We ran DFT (LDA) on O₂Zn (I4₁/amd, no. 141) and found that its theoretical band-gap energy is 0.00 eV. In the lab, O2Zn (Pa-3) shows a band gap of 4.6 eV (nanostructure, optical absorption).

When BaCu2O2 (I41/amd) (+3% uniaxial strain along [001]) is calculated with optB88-vdW, the theoretical band-gap energy is 1.86 eV.

We ran DFT-HSE06 on ClGdO (P4/nmm, no. 129) (-1.5% [001] uniaxial strain) and found that its theoretical band-gap energy is 6.00 eV.

When Fe₃RhTa₄ (P4/mmm, no. 123) (+2.25% [100]/[001] shear strain) is calculated with DFT-HSE06, the theoretical band-gap energy is 0.00 eV.